InGa$_{3}$Al$_{2}$N$_{6}$ (space group C222)
functional: PBEsol
static dielectric constant κ: 10.2

rocksalt NaF (space group Fm$\bar{3}$m), +1.6% (001) biaxial strain, out-of-plane dimension fixed
functional: PBEsol
static dielectric constant κ: 5.6
experimental value: unstrained NaF (Fm-3m): static permittivity 5 (298 K)

Ga4Al2As3P3 (space group P3m1)
functional: PBEsol
remark: doubtful
static dielectric constant κ: 13.2

Cs$_{2}$NiTeO$_{6}$ (space group P$\bar{3}$m1)
functional: PBEsol
static dielectric constant κ: 9.9

willemite-II Si$_{3}$N$_{4}$, +1.5% (001) biaxial strain, out-of-plane dimension fixed
functional: PBEsol
static dielectric constant κ: 9.6
experimental value: unstrained Si3N4 (phase not stated): static permittivity 7.5 (300 K)

Rb2CdTiO4 (space group I-4)
functional: r2SCAN+D3(BJ)
static dielectric constant κ: 11.5

wurtzite LiBr (space group P63mc), at 4.5 GPa
functional: PBEsol
static dielectric constant κ: 4.3
experimental value: LiBr (Fm-3m) at ambient pressure: static permittivity 13.25 (tabulated)

SrAl$_{2}$S$_{4}$ (space group I422)
functional: PBEsol
static dielectric constant κ: 9.4

Ba$_{2}$Si$_{3}$O$_{8}$ (space group P2$_{1}$)
functional: PBEsol
static dielectric constant κ: 9.2
experimental value: Ba2Si3O8 (P21/c): static permittivity 8.2 (polycrystal, 98.6% dense, Hakki-Coleman resonator)

LiSb3O4Cl2 (space group Amm2)
functional: PBEsol
static dielectric constant κ: 36.9

Rb$_{2}$ScSbSe$_{4}$ (space group P2/m)
functional: PBEsol
static dielectric constant κ: 22.7

Sc2O3 (space group R-3)
functional: PBEsol
static dielectric constant κ: 18.8
experimental value: Sc2O3 (bixbyite, Ia-3): static permittivity 14

Zr$_{4}$N$_{2}$O$_{5}$ (space group I4cm), ε$_{biax}$ = +2% in the (110) plane
functional: r2SCAN
static dielectric constant κ: 30.9

SrCaO$_{4}$ (space group C2)
functional: PBEsol
static dielectric constant κ: 8.9

CsRbH2 (space group P4/mmm)
functional: PBEsol
static dielectric constant κ: 13.2

HfOS (space group P2$_{1}$3), under uniaxial strain of +1.5% in the [001] direction
functional: PBEsol
static dielectric constant κ: 16.2